compound & symmetry & theory & remark & result & lab value \\
\hline
Y₃NiO₆ & Pbam & r2SCAN+U & - & maximum local magnetic moment 0.94 Bohr magnetons; magnetization 0.00 T; energetic preference for ferromagnetism over the lowest-lying alternative ordering -1 meV per magnetic atom & - \\
Rh₂FeAl & Fm3̄m & r2SCAN & - & maximum local magnetic moment 3.44 Bohr magnetons; magnetization 0.99 T; absolute spin polarisation at the Fermi level 77 %; energetic preference for ferromagnetism over the lowest-lying alternative ordering 117 meV per magnetic atom & - \\
NiPdF₄ & P4̄2₁m & r2SCAN+U & - & maximum local magnetic moment 1.74 Bohr magnetons; magnetization 0.00 T; energetic preference for ferromagnetism over the lowest-lying alternative ordering -46 meV per magnetic atom & - \\
Mg₆CoRu₃ & R32 & r2SCAN & - & maximum local magnetic moment 1.80 Bohr magnetons; magnetization 0.00 T; absolute spin polarisation at the Fermi level 0.00 %; energetic preference for ferromagnetism over the lowest-lying alternative ordering -6 meV per magnetic atom & - \\
CsFeO₂ & Pna2₁ & r2SCAN+U & - & maximum local magnetic moment 3.71 Bohr magnetons; magnetization 0.00 T; energetic preference for ferromagnetism over the lowest-lying alternative ordering -301 meV per magnetic atom & CsFeO2 (Pbca): ordered moment 3.9 μB (for Fe, neutron powder diffraction) \\
CoScVS4 & Imma & r2SCAN+rVV10 & - & maximum local magnetic moment 2.31 Bohr magnetons; magnetization 0.09 T; absolute spin polarisation at the Fermi level 100 %; energetic preference for ferromagnetism over the lowest-lying alternative ordering -86 meV per magnetic atom & - \\
TiP3N6 & C2 & r2SCAN+rVV10 & - & maximum local magnetic moment 0.65 Bohr magnetons; magnetization 0.11 T; energetic preference for ferromagnetism over the lowest-lying alternative ordering 2 meV per magnetic atom & - \\
Fe₃Co₃Ga₂ & Amm2 & r2SCAN & - & maximum local magnetic moment 2.98 Bohr magnetons; magnetization 1.68 T; absolute spin polarisation at the Fermi level 44 %; energetic preference for ferromagnetism over the lowest-lying alternative ordering 163 meV per magnetic atom & - \\
Ni₂PdO₄ & Cmmm & r2SCAN+U & - & maximum local magnetic moment 1.68 Bohr magnetons; magnetization 0.00 T; energetic preference for ferromagnetism over the lowest-lying alternative ordering -91 meV per magnetic atom & - \\
La₅Si₃O & I4/mcm & r2SCAN & - & maximum local magnetic moment 0.22 Bohr magnetons; magnetization 0.05 T; absolute spin polarisation at the Fermi level 47 % & - \\
LaFeN₂ & I4̄2d & r2SCAN & - & maximum local magnetic moment 3.22 Bohr magnetons; magnetization 0.00 T; energetic preference for ferromagnetism over the lowest-lying alternative ordering -491 meV per magnetic atom & - \\
NbCoC & P4/mmm & r2SCAN & the magnetic order is undecided & maximum local magnetic moment 1.45 Bohr magnetons; magnetization 0.49 T; absolute spin polarisation at the Fermi level 22 %; energetic preference for ferromagnetism over the lowest-lying alternative ordering 3.4 meV per magnetic atom & - \\
CoIr & R-3m & r2SCAN & - & maximum local magnetic moment 2.01 Bohr magnetons; magnetization 0.00 T; absolute spin polarisation at the Fermi level 0.00 %; energetic preference for ferromagnetism over the lowest-lying alternative ordering -12.4 meV per magnetic atom & - \\
La₃Th₄Ga₃ & P4bm & r2SCAN & the magnetic order is undecided & maximum local magnetic moment 0.29 Bohr magnetons; magnetization 0.01 T; absolute spin polarisation at the Fermi level 1 %; energetic preference for ferromagnetism over the lowest-lying alternative ordering 0.0 meV per magnetic atom & - \\
Mo5NiP2 & I4/mcm & r2SCAN+rVV10 & the magnetic order is undecided & maximum local magnetic moment 0.33 Bohr magnetons; magnetization 0.00 T; absolute spin polarisation at the Fermi level 0.00 %; energetic preference for ferromagnetism over the lowest-lying alternative ordering -1 meV per magnetic atom & - \\
AlWO₅ & Pc & HSE06+D3 & - & maximum local magnetic moment 0.55 Bohr magnetons; magnetization 0.00 T; energetic preference for ferromagnetism over the lowest-lying alternative ordering -4 meV per magnetic atom & - \\
CsCeCl₃ & Pnma & r2SCAN+U & - & maximum local magnetic moment 1.53 Bohr magnetons; magnetization 0.13 T; absolute spin polarisation at the Fermi level 100 %; energetic preference for ferromagnetism over the lowest-lying alternative ordering 26 meV per magnetic atom & - \\
NaV₄O₈ & I4̄ & r2SCAN+U & - & maximum local magnetic moment 1.39 Bohr magnetons; magnetization 0.41 T; energetic preference for ferromagnetism over the lowest-lying alternative ordering 5 meV per magnetic atom & - \\
La₂CuFeO₆ & P2₁/c & HSE06 & - & maximum local magnetic moment 3.87 Bohr magnetons; magnetization 0.30 T & - \\
Cs₂CaMgMn₂Bi₄ & P4₂/mcm & r2SCAN & - & maximum local magnetic moment 4.43 Bohr magnetons; magnetization 0.26 T; absolute spin polarisation at the Fermi level 96 %; energetic preference for ferromagnetism over the lowest-lying alternative ordering 35 meV per magnetic atom & - \\
Sc2Nb3Mn9Al & Imma & PBEsol & the magnetic order is undecided & maximum local magnetic moment 0.53 Bohr magnetons; magnetization 0.15 T; absolute spin polarisation at the Fermi level 10 %; energetic preference for ferromagnetism over the lowest-lying alternative ordering 1 meV per magnetic atom & - \\
Cu2Mo2O5 & Pmma & r2SCAN+rVV10 & - & maximum local magnetic moment 0.20 Bohr magnetons; magnetization 0.00 T; absolute spin polarisation at the Fermi level 0.00 %; energetic preference for ferromagnetism over the lowest-lying alternative ordering -13 meV per magnetic atom & - \\
KCaGd₂Y₃O₅Br₂Cl₄ & Cm & HSE06 & - & maximum local magnetic moment 6.89 Bohr magnetons; magnetization 0.00 T; energetic preference for ferromagnetism over the lowest-lying alternative ordering -23 meV per magnetic atom & - \\
La₂TbTiO₆ & P2₁/c & r2SCAN+U & 4f moments left out; the magnetic order is undecided & maximum local magnetic moment 0.68 Bohr magnetons; magnetization 0.08 T; energetic preference for ferromagnetism over the lowest-lying alternative ordering 0.0 meV per magnetic atom & - \\